At the GGA-PBEsol level, ordered Hg0.5Zn0.5Se0.125S0.125Te0.75 (#1) shows a volume of 29.3 Å³ per atom.
At the SOGGA level, VCo5Ga6 (Immm) (remark: doubtful: it includes the strain energy of another functional's geometry) shows a formation energy of -0.31 eV per atom.
At the GGA-PBEsol level, Hf5Cd4Al (#123) shows a volume of 19.7 Å³ per atom.
At the GGA-PBEsol level, ZrNb3Si2 (Fmm2) (+2% biaxial strain in the (010) plane) shows a volume of 17.0 Å³ per atom.
According to HSE06 hybrid DFT, SiO2 (P6222) (+1.2% uniaxial strain along [0001]) has a lattice constant a of 5.039 Å, a lattice constant c of 5.609 Å, a density of 2.427 g/cm³, a mean distance to the nearest neighbour of 1.609 Å, a shortest distance from Si to its first shell of neighbours of 1.609 Å and a longest distance from Si to its first shell of neighbours of 1.609 Å. In the lab, unstrained SiO2 (β-quartz, P6222) shows a = 5.01, c = 5.446 Å and a density of 2.53 g/cm³ (high-temperature phase).
At the GGA-PBEsol level, Ti3TaZn2C2 (P3m1) shows a formation energy of -0.56 eV per atom.
According to GW (G0W0@HSE06), ordered Si0.5Sn0.5 (#82) (+1.6% (001) biaxial strain) has a theoretical band gap of 0.86 eV.
According to GGA-PBEsol, MgScBi (#129) has a bulk modulus of 47 GPa.
At the DFT-LDA level, PbVF6 (#166) (remark: doubtful: it includes the strain energy of another functional's geometry) shows a formation energy of -2.86 eV per atom.
According to optB88-vdW, Pt4GeTe5 (R-3m) has a theoretical band gap of 0.00 eV.
At the DFT-LDA level, NaNbF3 (Imma) (remark: doubtful: it includes the strain energy of another functional's geometry) shows a formation energy of -2.29 eV per atom.
According to MACE-MPA-0 (machine-learned potential), InS (Fm-3m) (at 1.5 GPa) has a volume of 22.1 Å³ per atom. As measured, InS (Pnnm) at ambient pressure has a volume of 23.29 Å³/atom (diffraction).
At the HSE06 hybrid DFT level, Rb4ZrTiSb4 (I222) shows a lattice constant a of 7.144 Å, a lattice constant b of 7.958 Å, a lattice constant c of 14.97 Å, a density of 3.778 g/cm³ and a mean distance to the nearest neighbour of 3.128 Å.
According to DFT-LDA, B4N2PAs (Cm) has a theoretical smallest direct gap of 0.359 eV.
At the BEEF-vdW level, TiPtS2Se2 (#164) shows a volume of 23.2 Å³ per atom.
According to r²SCAN0, PbV2O6 (#162) has a theoretical smallest direct gap of 2.498 eV. Experiment gives PbV2O6 (Pnma) a band gap of 2.6 eV.
At the AM05 level, Ni2CuAl5 (#44) (fixed Ni2AgAl5 cell) shows a density of states within about 0.2 eV of the Fermi level of 0.435 states/eV per atom.
According to GLLB-SC, ordered Ge1.5Si1.5N4 (#5) has a theoretical band gap of 4.88 eV.
According to DFT-LDA, Hf2IrSi2 (#127) has a density of states within about 0.2 eV of the Fermi level of 0.423 states/eV per atom.
According to GGA-PBEsol, CuTlS2 (P-4m2) has a reflectance at 589 nm of 28.14 %, a refractive index at 589 nm of 2.471, an extinction coefficient at 589 nm of 1.306, a refractive index at 193 nm of 1.763 and an extinction coefficient at 193 nm of 1.616.
According to SevenNet-0 (machine-learned potential), Zr6FeBi2 (#189) has a lowest optical phonon at the zone centre (negative if imaginary) of 58.41 cm⁻¹.
At the HSE06 hybrid DFT level, LaHgPb (#186) shows a formation energy of -0.58 eV per atom.
At the rev-vdW-DF2 level, LiLuNiPb (F-43m) (+1.5% biaxial strain in the (001) plane) (remark: doubtful: the gap is so narrow that the bands may be inverted) shows a mean electron effective mass of 0.65 electron masses.
At the GGA-PBEsol level, Y2Se3 (#206) shows a mean electron effective mass of 0.53 electron masses.